Computed values

formula; symmetry; system; theory; vacuum work function [eV]; expt.
Au2SnBi; Pmmn; (100) surface, 4.4 Å film; r²SCAN; 4.16; -
In2ZnSc; -; slab model of the (001) surface, ~7 Å slab cut parallel to the {0001} planes of the hexagonal parent structure; optB88-vdW; 4.18; -
NbZr3HfN5; I4mm; (110) face, thickness t = 4.5 Å; optPBE-vdW; 3.13; -
HfZr4Ag; P4/mmm; (110) surface, 6.6 Å film; HSE; 3.76; -
Al6Co5Fe; Cmmm; (010) face, thickness t = 12.0 Å; r²SCAN; 4.85; -
Hf3Se2; -; two-dimensional crystal; N12; 3.55; -
CoRhMnTi; F-43m; (110) face, thickness t = 8.4 Å; DFT-LDA; 4.80; -
InNb4C2P; P-6m2; (11-20) face, thickness t = 4.8 Å; GGA-PBEsol; 3.96; -
PdCoLaP2; P4/nmm; (110) face, thickness t = 6.2 Å; HSE12; 4.01; -
Bi2Sb2Ga2Te9; -; Sb-site Ge in a sheet, substituted fraction x = 1/4; GGA-PBEsol; 4.91; -
NbTa3N4; Imm2; (100) face, thickness t = 4.4 Å; GGA-PBEsol; 4.13; -
α-polonium; -; (311) face, thickness t = 8.0 Å; HSE12; 4.33; -
Pt5Co; P4/mmm; (101) face, thickness t = 10.6 Å; GGA-PBEsol; 5.28; -
iron disilicide; P4/mmm; (001) face, thickness t = 10.2 Å; HSE; 5.71; FeSi2 (Cmce): work function = 4.7 eV (film, ultraviolet photoelectron spectroscopy)
WTa2O6; P42/mnm; (001) face, thickness t = 4.2 Å; r²SCAN; 2.97; -
AgAuYMg; -; slab model of the (110) surface, t ≈ 7 Å, outermost Ag atoms replaced with Hg; WC; 3.60; -